First-principles data

## GaLuNa$_2$S$_4$ (I$\bar{4}$), cell parameters taken from LuAg$_2$GaS$_4$
hybrid DFT (HSE06) results
remark: without LO-TO splitting
ω$_{max}$(Γ): 380 cm^-1

## Cu2MgSiO4 (C2/m)
SevenNet-l3i5 (machine-learned potential) results
remark: without LO-TO splitting
ω$_{max}$(Γ): 755 cm^-1

## SrPbF6 (R-3m), on the lattice of SrGeF6
hybrid DFT (HSE06) results
remark: without LO-TO splitting
ω$_{max}$(Γ): 661 cm^-1

## Mn2SnS4 (Cmmm), +2.25% shear strain between [010] and [100]
MACE-MPA-0 (machine-learned potential) results
remark: without LO-TO splitting
ω$_{max}$(Γ): 282 cm^-1

## MgCN2 (I-42d)
DFT-PBEsol results
remark: without LO-TO splitting
ω$_{max}$(Γ): 2128 cm^-1

## CGeNbTi (P$\bar{3}$m1)
DFT-PBEsol results
remark: without LO-TO splitting
ω$_{max}$(Γ): 665 cm^-1

## InLu$_2$Zr (P4/mmm)
hybrid DFT (HSE06) results
remark: without LO-TO splitting
ω$_{max}$(Γ): 147 cm^-1

## CaGeO$_6$Y$_2$ (R$\bar{3}$)
DFT-PBEsol results
remark: without LO-TO splitting
ω$_{max}$(Γ): 662 cm^-1

## CdHg$_2$S$_3$ (Cc)
DFT (r2SCAN) results
remark: without LO-TO splitting
ω$_{max}$(Γ): 290 cm^-1

## Br$_6$CdCsY (P312)
DFT (r2SCAN) results
remark: without LO-TO splitting
ω$_{max}$(Γ): 203 cm^-1

## SrFe2O6 (P-31m), on the lattice of SrRu2O6
DFT (r2SCAN) results
remark: without LO-TO splitting
ω$_{max}$(Γ): 640 cm^-1

## L12 FePd$_3$, pressurized to 5 GPa
MEAM (force field) results
remark: without LO-TO splitting
ω$_{max}$(Γ): 212 cm^-1

## iron monosulfide (P4/nmm), ε = +2% along [100], all other strain components zero
DFT (LDA) results
remark: without LO-TO splitting
ω$_{max}$(Γ): 430 cm^-1

## H$_6$Na$_2$Pd (Fm$\bar{3}$m)
DFT-PBEsol results
remark: without LO-TO splitting
ω$_{max}$(Γ): 1962 cm^-1

## InOSc$_3$ (Pm$\bar{3}$m)
BEEF-vdW results
remark: without LO-TO splitting
ω$_{max}$(Γ): 434 cm^-1

## HfO$_5$SiZn (C2/c)
DFT-PBEsol results
remark: without LO-TO splitting
ω$_{max}$(Γ): 986 cm^-1

## ordered Mg$_{0.4}$Zn$_{0.6}$S$_{0.2}$Te$_{0.8}$ (R3m), (11$\bar{2}$0) in-plane biaxial strain of +1.5%
DFT (r2SCAN) results
remark: without LO-TO splitting
ω$_{max}$(Γ): 349 cm^-1

## OTa$_6$ (C2/m), pressurized to 20 GPa
DFT (r2SCAN) results
remark: without LO-TO splitting
ω$_{max}$(Γ): 719 cm^-1

## CoTa$_3$W$_2$ (P4/mmm), cell parameters taken from Ta$_3$W$_2$Mo
DFT-PBEsol results
remark: without LO-TO splitting
ω$_{max}$(Γ): 193 cm^-1

## AuRhVW (Pmmm)
hybrid DFT (HSE06) results
remark: without LO-TO splitting
ω$_{max}$(Γ): 241 cm^-1

## AlPSZn (R3m)
DFT (r2SCAN) results
remark: without LO-TO splitting
ω$_{max}$(Γ): 456 cm^-1

## 2H-MoTe2 (P63/mmc), +2% uniaxial strain along [0001]
r²SCAN+rVV10 results
remark: without LO-TO splitting
ω$_{max}$(Γ): 293 cm^-1
observed: unstrained MoTe2 (P63/mmc): highest zone-centre phonon 290 cm⁻¹ (micro-Raman)

## 4H-stannic sulfide
rVV10 results
remark: without LO-TO splitting
ω$_{max}$(Γ): 330 cm^-1
observed: SnS2 (P-3m1): highest zone-centre phonon 339 cm⁻¹ (single crystal, room-temperature far-infrared reflectivity)

## copper indium disulfide (Pmn2$_1$)
DFT-PBEsol results
remark: without LO-TO splitting
ω$_{max}$(Γ): 343 cm^-1
observed: CuInS2 (I-42d): highest zone-centre phonon 328 cm⁻¹ (infrared spectroscopy)

## CoPdNi4 (F-43m)
DFT (r2SCAN) results
remark: without LO-TO splitting
ω$_{max}$(Γ): 418 cm^-1

## ordered Mg$_{0.25}$Cd$_{0.75}$Te (P3m1), uniaxial strain ε = +2% along [1$\bar{1}$00]
DFT-PBEsol results
remark: without LO-TO splitting
ω$_{max}$(Γ): 254 cm^-1

## Al$_2$O$_5$Zr (Cmcm), (001) in-plane biaxial strain of +0.5%
DFT-PBEsol results
remark: without LO-TO splitting
ω$_{max}$(Γ): 833 cm^-1

## CoMnNi$_2$ (R$\bar{3}$m)
PET-OMat-S (machine-learned potential) results
remark: without LO-TO splitting
ω$_{max}$(Γ): 281 cm^-1

## BeHSbSr (P3m1)
PET-OMAD-S (machine-learned potential) results
remark: without LO-TO splitting
ω$_{max}$(Γ): 1451 cm^-1

## CsBiSTe (R3m)
DFT (LDA) results
remark: without LO-TO splitting
ω$_{max}$(Γ): 210 cm^-1

## hR24-tungsten triboride
SG4 results
remark: without LO-TO splitting
ω$_{max}$(Γ): 988 cm^-1

## TiRhCuAl (F-43m)
DFT (r2SCAN) results
remark: without LO-TO splitting
ω$_{max}$(Γ): 301 cm^-1